Computed values

crystal, symmetry, system, method, result, lab value
GeSSe, -, "freestanding sheet, biaxially strained in-plane by -1%", DFT-PBEsol, unit cell dimension a 3.444 Å; thickness between the outermost atoms 2.938 Å, -
Cu3Au-type Au3Pd, -, -, DFT-PBE, unit cell dimension a 4.101 Å; theoretical density 16.79 g/cm^3; mean distance to the closest neighbouring atom 2.900 Å; minimum interatomic distance 2.900 Å, -
TaSi3C4, P3m1, -, DFT-PBE, unit cell dimension a 3.164 Å; unit-cell edge length c 10.62 Å; theoretical density 5.648 g/cm^3; mean distance to the closest neighbouring atom 1.927 Å; mean Ta–neighbor distance (4 nearest neighbors) 2.078 Å, -
epsilon-Cu3Sn, Pmmn, -, DFT-PBEsol, unit cell dimension a 4.259 Å; lattice parameter b 5.435 Å; unit-cell edge length c 4.787 Å; theoretical density 9.270 g/cm^3; mean distance to the closest neighbouring atom 2.599 Å; minimum interatomic distance 2.567 Å, "a = 4.32, b = 5.49, c = 4.74 Å (diffraction, on the paper's own axes), density 8.9 g/cm³ (orthorhombic Cu3Ti type)"